LDA predicts that orthorhombic tridymite (SiO$_{2}$) [C222$_{1}$] (shear strain of +5.4% between the [001] and [100] directions) has a calculated E$_{g}$^dir of 5.465 eV. When unstrained SiO2 (P42/mnm) is measured, the optical gap is 8.75 eV (single crystal, 290 K, optical absorption threshold). HSE06 gives Mg2ZnHg3O6 [C2/m] a calculated E$_{g}$^dir of 3.146 eV and a harmonic mean of the directional hole effective masses of 1.624 m_e. HSE06 predicts that BaSrIn2Al2Te8 [P422] has a calculated E$_{g}$^dir of 1.801 eV. B3PW91 gives SnBi$_{4}$S$_{7}$ [Cm] (under uniaxial strain of -3% in the [100] direction) a calculated E$_{g}$^dir of 1.238 eV. HSE06 gives Cu$_{2}$GaScO$_{4}$ [P$\bar{3}$m1] (keeping the Cu$_{2}$GaAlO$_{4}$ lattice) a calculated E$_{g}$^dir of 3.329 eV. PBE0 gives SnSiO$_{4}$ [Pmmm] a calculated E$_{g}$^dir of 4.319 eV. B1WC gives Ru$_{2}$Al$_{3}$Ga [C2] a calculated E$_{g}$^dir of 1.898 eV. HISS gives C$_{6}$H$_{21}$BN$_{3}$P [Cc] a calculated E$_{g}$^dir of 6.876 eV. DD-r2SCANH predicts that C16H22O8 [P-1] (at 2 GPa) has a calculated E$_{g}$^dir of 5.427 eV. HSE06 predicts that Hf$_{4}$ZrSnN$_{8}$ [Amm2] (under uniaxial strain of -2.4% in the [010] direction) has a calculated E$_{g}$^dir of 1.339 eV. TASK gives C$_{6}$H$_{6}$IP [P2$_{1}$/m] ([010] axis strained by -2.4%, remaining dimensions unchanged) a calculated E$_{g}$^dir of 3.642 eV. PBEsol predicts that AgBr3 [R-3m] (remark: doubtful: the gap is so narrow that the bands may be crossed or inverted) has a calculated E$_{g}$^dir of 0.046 eV. SCAN0 predicts that HfS$_{3}$ [P2$_{1}$/m] has a calculated E$_{g}$^dir of 2.898 eV. As measured, HfS3 (monoclinic ZrSe3-type, P21/m) has a smallest direct gap of 2.3 eV (nanostructure, UV-vis-NIR absorption). PBE0 gives MgTiO$_{3}$ [P4mm] a calculated E$_{g}$^dir of 5.677 eV. Experiment gives MgTiO3 (R-3) a band gap of 3.7 eV (298 K). B3PW91 gives InGa3P2Sb2 [Cmm2] (-3% uniaxial strain along [100]) (remark: doubtful: the gap is so narrow that the bands may be crossed or inverted) a calculated E$_{g}$^dir of 0.093 eV. HSE06 predicts that Li4HF3 [Pm-3m] (+1.5% uniaxial strain along [111], other dimensions held) has a calculated E$_{g}$^dir of 8.531 eV, an E$_{strain}$ of 0.549 meV per atom and a uniaxial stress (tension positive) of 2.137 GPa. optB88-vdW gives Ag$_{3}$NbSe$_{2}$Te$_{2}$ [Fmm2] a calculated E$_{g}$^dir of 0.732 eV. PBE0-1/3 predicts that C4H7BrINTe2 [Cc] (+2% uniaxial strain along [001]) has a calculated E$_{g}$^dir of 4.070 eV. LDA gives C$_{5}$H$_{4}$N$_{2}$O$_{3}$S$_{2}$ [P$\bar{1}$] ((001)-plane biaxial strain: -2.4%) a calculated E$_{g}$^dir of 2.230 eV. GW (G0W0 from PBEsol) predicts that LiScPb$_{2}$O$_{6}$ [R3] has a calculated E$_{g}$^dir of 1.999 eV. M11 gives Ba2Ge2AsP3 [C2] (+1.6% uniaxial strain along [001]) a calculated E$_{g}$^dir of 5.082 eV. B3LYP predicts that Mg2Cd2ZnSe5 [Imm2] has a calculated E$_{g}$^dir of 2.738 eV. PBEsol predicts that KCN$_{5}$O$_{2}$ [Cc] has a calculated E$_{g}$^dir of 2.741 eV. HSE06 predicts that Cs4Au2AsP [Amm2] has a calculated E$_{g}$^dir of 1.508 eV and a harmonic mean of the directional hole effective masses of 0.910 m_e. HSEsol predicts that beta-WO$_{3}$ [Pbcn] ((001) plane strained biaxially by -3%, remaining dimensions unchanged) has a calculated E$_{g}$^dir of 2.995 eV and a harmonic mean of the directional hole effective masses of 1.656 m_e. Experimentally, unstrained WO3 (P21/c) has a smallest direct gap of 3.5 eV (direct optical gap, photoelectrochemical). evGW@r2SCAN gives Ba$_{2}$AgLiTe$_{2}$F$_{2}$ [P$\bar{4}$m2] (shear strain of +2.25% between the [001] and [100] directions) a calculated E$_{g}$^dir of 3.696 eV and a median optical excitation energy of 6.622 eV. PBEsol0 predicts that beta-FeSi$_{2}$ ((100)-plane biaxial strain: +3%) has a calculated E$_{g}$^dir of 2.443 eV, an E$_{strain}$ of 33.02 meV per atom and a mean biaxial stress (tension positive) of 14.13 GPa. When unstrained FeSi2 (β, Cmce) is measured, the smallest direct gap is 0.87 eV (77 K, optical measurements). DD-r2SCANH predicts that Ag$_{3}$ClI$_{2}$ [Imm2] has a calculated E$_{g}$^dir of 2.913 eV. HSE06 predicts that SnGeSeTe [Pm] ((001)-plane biaxial strain: -1.5%) has a calculated E$_{g}$^dir of 1.001 eV. evGW@r2SCAN predicts that CsBr [Pm-3m] (on the lattice of TlBr) has a calculated E$_{g}$^dir of 7.687 eV. Experimentally, unstrained CsBr (CsCl type, Pm-3m) has a band gap of 7.3 eV (mostly low-temperature values). GW (G0W0 from PBE) gives BiOF [R$\bar{3}$m] a calculated E$_{g}$^dir of 3.867 eV. Experiment gives BiOF (P4/nmm) a band gap of 3.64 eV (optical gap). GW (G0W0 from r2SCAN) predicts that GaBAs$_{2}$ [Pmc2$_{1}$] has a calculated E$_{g}$^dir of 1.034 eV.